Calculations on cubic Fe3O4 with r2SCAN yield a mean atomic volume of 10.4 Å^3/atom. In the lab, Fe3O4 (Fd-3m) shows a volume of 10.57 Å³/atom (293 K, diffraction).
With r2SCAN, we obtain for Ca6AgAu2 (space group Immm) a mean atomic volume of 30.3 Å^3/atom.
Calculations on a random substitutional alloy of ZrxTi1−xTe2 (x = 0.238) (space group P-3m1) with r²SCAN+rVV10 yield a mean atomic volume of 28.2 Å^3/atom.
Calculations on a random substitutional alloy of V3Si0.75Ga0.25 (space group Pm-3n) with r2SCAN yield a mean atomic volume of 13.0 Å^3/atom.
With r2SCAN, we obtain for a random substitutional alloy of SrxBa1−xCu2Ga (x = 0.75) (space group R-3m) a mean atomic volume of 21.2 Å^3/atom.
Calculations on Sb2Te5 (space group C2/m) with r²SCAN+rVV10 yield a mean atomic volume of 39.2 Å^3/atom.
With r2SCAN, we obtain for a random alloy of V3Se2Te2 (space group C2/m) a mean atomic volume of 21.9 Å^3/atom.
With r2SCAN, we obtain for Mo3N2 (space group R-3m) a mean atomic volume of 11.2 Å^3/atom.
With r²SCAN+rVV10, we obtain for a random substitutional alloy of MgxMn1−xTe (x = 0.875) (space group P63mc) a mean atomic volume of 33.1 Å^3/atom.
With r²SCAN+rVV10, we obtain for Ag2Mg3Br8 (space group C2/m) a mean atomic volume of 26.5 Å^3/atom.
With r2SCAN, we obtain for ternary skutterudite Ge3Ir2S3 (space group R-3) a mean atomic volume of 18.1 Å^3/atom.
Calculations on Mg3MoN4 (space group Pmn21) with r2SCAN yield a mean atomic volume of 12.8 Å^3/atom.
Calculations on a random substitutional alloy of Ta2V0.5Cr0.5O6 (space group P42/mnm) with r²SCAN+U yield a mean atomic volume of 11.6 Å^3/atom.
With r²SCAN+rVV10, we obtain for MnTi2Se6 (space group C2/m) a mean atomic volume of 21.9 Å^3/atom.
With r2SCAN, we obtain for a random substitutional alloy of Cr1−xMox (x = 0.5) (space group Im-3m) a mean atomic volume of 14.3 Å^3/atom.
With r²SCAN+rVV10, we obtain for NbSeS (space group R3m) a mean atomic volume of 21.1 Å^3/atom.
With r2SCAN, we obtain for GaAl3N4 (space group Pmn21) a mean atomic volume of 10.7 Å^3/atom.
Calculations on Y3IrI3 (space group P21/m) with r²SCAN+rVV10 yield a mean atomic volume of 31.8 Å^3/atom.
Calculations on MoSeS (space group P-6m2) with r²SCAN+rVV10 yield a mean atomic volume of 19.3 Å^3/atom.
Calculations on stannite-type Cu2CdGeTe4 with r²SCAN+rVV10 yield a mean atomic volume of 28.2 Å^3/atom.
With r2SCAN, we obtain for a random substitutional alloy of Ta1−xMox (x = 0.5) (space group Im-3m) a mean atomic volume of 16.7 Å^3/atom.
With r²SCAN+rVV10, we obtain for RhGeTe3 (space group R-3) a mean atomic volume of 26.8 Å^3/atom.
Calculations on a random substitutional alloy of YxRu1−xN (x = 0.933) (space group Fm-3m) with r2SCAN yield a mean atomic volume of 14.3 Å^3/atom.
Calculations on a random alloy of ScNi0.5Pd1.5Sn (space group Fm-3m) with r2SCAN yield a mean atomic volume of 16.9 Å^3/atom.
Calculations on perovskite YTiO3 (space group Pnma) with r²SCAN+U yield a mean atomic volume of 11.6 Å^3/atom. As measured, it has a volume of 11.47 Å³/atom (127 K, diffraction).
With r2SCAN, we obtain for cubic perovskite BaVO3 a mean atomic volume of 12.2 Å^3/atom.
With r2SCAN, we obtain for Cu2GeSeS2 (space group Imm2) a mean atomic volume of 19.3 Å^3/atom.
Calculations on a random substitutional alloy of Cu2CdGeTe0.4Se3.6 (space group I-42m) with r²SCAN+rVV10 yield a mean atomic volume of 23.3 Å^3/atom.
With r²SCAN+rVV10, we obtain for GaAsS4 (space group P21/c) a mean atomic volume of 24.2 Å^3/atom.
Calculations on Ti(SeO3)2 (space group R3) with r²SCAN+rVV10 yield a mean atomic volume of 14.0 Å^3/atom. Measurements on Ti(SeO3)2 (P21/c) find a volume of 13.75 Å³/atom (diffraction).
Calculations on SrZnSbBr (space group R-3m) with r²SCAN+rVV10 yield a mean atomic volume of 30.1 Å^3/atom.
Calculations on TiNi3-type ThPd3 (space group P63/mmc) with r2SCAN yield a mean atomic volume of 18.5 Å^3/atom.